DFT results

| formula | symmetry | system | theory | remark | result | experimental value |
|---|---|---|---|---|---|---|
| NaAgAl2S4 | I-4, #82 | -2% equibiaxial strain in (001) | N12 | - | computed band gap 2.87 eV | - |
| Li5VO5 | C2/m, #12 | - | vdW-DF-cx | doubtful | mean electron mass 1.28 m_e | - |
| IrIn6 | P4/mmm, #123 | -2% equibiaxial strain in (001) | r2SCAN+D3(BJ) | - | density of states within about 0.2 eV of the Fermi level 0.449 states/eV per atom; mean in-plane stress, positive in tension -1.744 GPa | - |
| wolframite indium orthotantalate | - | - | HSE | - | computed smallest direct gap 5.489 eV | - |
| ordered MoS1.25Se0.75 | Cm, #8 | - | HSE06+D3(BJ) | - | computed band gap 1.31 eV | - |
| FrLiZnTeSe | C2221, #20 | - | r²SCAN | - | energy of formation -1.13 eV/atom | - |
| CN | Pnnm, #58 | -3% equibiaxial strain in (010) | PET-OMat-S (machine-learned potential) | without LO-TO splitting | top optical phonon 1399 cm-1 | unstrained CN (Pbca): highest zone-centre phonon = 2340 cm⁻¹ (20 K, Raman spectroscopy) |
| Sr4SbAs | Cmcm | - | HSE | doubtful: it includes the strain energy of another functional's geometry | energy of mixing from Sr2Sb and Sr2As in the I4/mmm structure 14.14 meV/atom | - |
| CuInTe2 | I-42d | -1.5% biaxial strain in the (110) plane | revM06 | - | computed band gap 2.51 eV | unstrained CuInTe2 (I-42d): band gap = 0.95 eV |
| B5N4As | I-4 | on the lattice of B5N4P | HSE | - | computed smallest direct gap 4.618 eV | - |
| Mg2BeS3 | Cc, #9 | +4.5% [010]/[001] shear strain | GGA-PBEsol | - | energy relative to the unstrained cell 4.132 meV/atom; shear stress 1.521 GPa | - |
| SrAu4P2 | R-3m | - | r²SCAN | - | density of states within about 0.2 eV of the Fermi level 0.176 states/eV per atom | - |
| Ga2Al | C2/m | - | r²SCAN | - | volume 17.1 Å³/atom | - |
| V5Fe | Cmmm, #65 | - | MACE-MPA-0 (machine-learned potential) | - | volume 12.9 Å³/atom | - |
| Ba10LaMg | I4/mmm, #139 | - | LDA+U | - | density of states within about 0.4 eV of the Fermi level 1.599 states/eV per atom | - |
| AgCu2I4 | P-42m | +2.4% biaxial strain in the (001) plane, other dimensions held | optPBE-vdW | - | density of states within about 0.2 eV of the Fermi level 0.850 states/eV per atom | - |
| BaPd5 | P6/mmm, #191 | - | PET-OMAD-S (machine-learned potential) | - | shear modulus (Hill average) 46.53 GPa; Young's modulus (Hill average) 123.0 GPa; elastic constant C11 152.4 GPa; elastic constant C12 77.26 GPa; elastic constant C13 96.43 GPa; elastic constant C33 211.0 GPa | - |
| ScInAlN3 | P3m1, #156 | ε_biax = +2% in the (0001) plane, all other strains zero | OFR2 | - | energy relative to the unstrained cell 13.41 meV/atom; mean in-plane stress, positive in tension 9.891 GPa | - |
| Zn2SiO4 | I-42m | -0.5% uniaxial strain along [001] | r²SCAN | - | mean transverse strain 0.212 % | - |
| AuBiTe2 | R-3m, #166 | - | LDA (VWN) | - | density of states within about 0.2 eV of the Fermi level 0.411 states/eV per atom; mean Fermi velocity 8.269 10⁵ m/s | - |
| ordered TaW0.5Mo0.5P2 | P3m1, #156 | - | GGA-PBEsol | - | volume 14.8 Å³/atom | - |
| CaYCo2Ge2 | P-3m1, #164 | - | GGA-PBEsol | - | volume 18.2 Å³/atom | - |
| MgCd2S3 | I-4m2, #119 | uniaxially strained by +1% along [001] | DD-r2SCANH | - | computed band gap 3.28 eV | - |
| Mg3InN | Pm-3m, #221 | - | r²SCAN | - | lattice constant a 4.352 Å; density 4.064 g/cm³; mean distance to the nearest neighbour 2.356 Å | - |